BiSb3Te6 (R-3m), temperature: 600, bands: hse06, doping: 19 by Boltzmann transport with scattering in proportion to the density of states (r2SCAN's bands fitted to HSE06's, with spin-orbit coupling) -> Seebeck coefficient at 600 K and an electron concentration of 10¹⁹ cm⁻³ (scattering rate proportional to the DOS) -127 μV/K, thermoelectric power for 10¹⁹ holes/cm³ at 600 K in the DOS scattering model -15 μV/K
Ca₂Pd₄Sn₃ (Cmce) by DFT-r2SCAN -> bulk modulus B0 94 GPa
BrCl₂Cs (P6₃/mmc) by HSE06+D3 -> cell volume per atom 31.8 Å³ per atom
Cs₂HgSnTe₄ (I4̄2m), temperature: 300 by r2SCAN+rVV10 -> largest principal value of the r2SCAN BTE lattice thermal conductivity tensor at 300 K 0.90 W/m-K, isotopically pure average lattice thermal conductivity at 300 K (r2SCAN, BTE) 0.63 W/m-K, four-phonon scattering fraction for heat-carrying modes at 300 K from the Boltzmann transport equation with r2SCAN 13.0 %, MFP below which phonons contribute 50% of κ_lat at 300 K (r²SCAN, BTE) 14.0 nm, lattice contribution to the thermal conductivity along a at 300 K (Boltzmann transport, r2SCAN functional) 0.50 W/m-K, lattice thermal conductivity along the b axis at 300 K (BTE, r2SCAN) 0.50 W/m-K
Ag₂GeSe₂Te (Cmc2₁), temperature: 600, bands: hse06, carriers: holes, doping: 19 by strained cells' stresses (r2SCAN) -> longitudinal modulus CL as entered in AMSET 65 GPa
Mg₁₉N₁₈Zn₈ (R3m) by DFT-r2SCAN -> bulk modulus B0 128 GPa
zinc blende AsGa, carriers: both by full matrix elements in PBEsol, on HSE06's bands -> electron mobility calculated with full electron–phonon matrix elements 15000 cm2/V·s
NaO₄ScZn₂ (R3̄m) by DFT-HSE06 -> computed smallest direct band-gap energy Eg,dir 3.79 eV
Ni₁₂O₁₃ (R3̄), (101̄1) slab by DFT-r2SCAN -> E_vac − EF 5.03 eV
O₇Sn₄ (P4₂/m), gap: G0W0, wavelength: 589, thickness: 500 by r2SCAN with independent particles and G0W0's gap -> optical absorption coefficient α at 589 nm 0.00 per μm, maximum theoretical power conversion efficiency (PCE) of a solar absorber layer 500 nm thick 4.6 %, ε∞ (IPA) 4.46
MgO₁₀Ta₂Ti₂ (P4₂/mnm), gap: G0W0, wavelength: 450, height: 90 by MPB, on r2SCAN with the gap of G0W0@r2SCAN -> minimum waveguide pitch (two guides, λ = 450 nm) 599 nm
ThSi2-type Si₂Y (I4₁/amd) by DFT-r2SCAN -> shear modulus G 20 GPa, Young's modulus 56 GPa
Ge2Se (Cmmm) by DFT-HSE06 -> magnetization M 0.00 μB/atom
Sr11GaSb9 (Iba2), temperature: 300 by r2SCAN+rVV10 -> four-phonon scattering fraction for heat-carrying modes at 300 K from the Boltzmann transport equation with r2SCAN 8.4 %, MFP below which phonons contribute 50% of κ_lat at 300 K (r²SCAN, BTE) 23.8 nm
ZnAl2SiN4 (I-4) by DFT-r2SCAN -> magnetization M 0.00 μB/atom
AgAuK₂ (Cmcm) by r2SCAN+rVV10 -> shear modulus G 12 GPa, Young's modulus 30 GPa
B₄Mo₃ (Immm), spin-orbit: if heavy by r2SCAN with the coupling to phonons -> r2SCAN electronic specific heat coefficient γ, including any spin-orbit correction 13.14 mJ/(mol K²)
B₂S₃Si (R3̄m) by DFT-r2SCAN -> calculated density 1.87 g cm⁻³, decomposition energy (negative if stable) 35 meV/atom, cohesive energy 4.86 eV per atom
Hf₅MoN₆ (C2/m) by DFT-r2SCAN -> cell volume per atom 11.4 Å³ per atom
K₂PrS₄Sb (Cm) by r2SCAN+rVV10 -> calculated density 3.60 g cm⁻³, decomposition energy (negative if stable) 38 meV/atom
Ac₃Be₄O₁₀Sm (P1) by DFT-r2SCAN -> static εr 24.7
Mo₂S₄Se₂Si (P3̄m1), temperature: 500 by r2SCAN+rVV10 -> lattice thermal conductivity along [001] at 500 K obtained by solving the BTE with r2SCAN force constants 0.73 W/m-K
Ba₂NiO₆Te (Fm3̄m) by DFT-HSE06 -> highest Γ-point phonon frequency without LO–TO splitting (HSE06) 733 1/cm, HSE06 integrated intensity of the strongest infrared band 2734 km/mol per formula unit, volume-normalized sum of all IR mode intensities calculated with HSE06 53.84 km/mol per Å³, fraction of the total IR intensity in the strongest line (HSE06) 38 %; vs lab value: Ba2NiO6Te (R-3m): highest zone-centre phonon = 750.7 cm⁻¹ (powder, Raman at ambient conditions)
CaIr4Sn2Sb10 (P1), temperature: 300 by Boltzmann equation in r2SCAN+rVV10 -> average lattice thermal conductivity at 300 K from the Boltzmann transport equation with r2SCAN 1.29 W/m-K, minimum over directions of the lattice thermal conductivity κl at 300 K from r2SCAN Boltzmann transport 1.16 W/m-K, ratio of κL in the most conductive direction to that in the least conductive at 300 K (Boltzmann transport, r²SCAN) 1.24, average frequency-normalised phonon linewidth at 300 K (Boltzmann transport, r2SCAN) 2.46 %, proportion of κL due to wave-like phonon tunnelling at 300 K (Boltzmann equation, r2SCAN) 16.80 %
Ba₇Bi₈O₂₄ (R32) by r2SCAN, from the optical spectrum -> free-carrier plasma energy 3.34 eV
Ta5C4SCl (P3m1) by r2SCAN with spin-orbit coupling -> Fermi-surface-averaged spin splitting in r²SCAN 48 meV
CaLaCo2H6 (Fm-3m) by DFT-r2SCAN -> cell volume per atom 9.3 Å³ per atom
BeRu₄Si₂Ti (I4₁/amd), (101) slab by DFT-r2SCAN -> E_vac − EF 4.34 eV
N₄SrTa₂ (P2₁), gap: G0W0, wavelength: 193, period: 100, width: 30, height: 150 by r2SCAN with the gap of G0W0@r2SCAN, with independent particles -> film RI at 193 nm 2.23, thin-film extinction coefficient (k) at λ = 193 nm 1.21
Al₃InSb₄ (I4̄2m) by DFT-r2SCAN -> shear modulus G 30 GPa, Young's modulus 75 GPa
BaWS4 (I41/a) by DFT-r2SCAN -> cell volume per atom 28.9 Å³ per atom
C₂ScV (P6̄m2) by DFT-r2SCAN -> bulk modulus B0 209 GPa